{"compound": "orthorhombic RhV", "space_group": "Cmmm", "system": "-3% biaxial strain in the (001) plane", "method": "DFT (PBEsol)", "average volume per atom [A^3/atom]": 13, "expt.": "unstrained RhV (P4/mmm): volume 13.58 Å³/atom (diffraction)"}
{"compound": "tetragonal Au2InLaZn", "space_group": "P4/nmm", "method": "r2SCAN meta-GGA", "calculated E_gap [eV]": 0.0}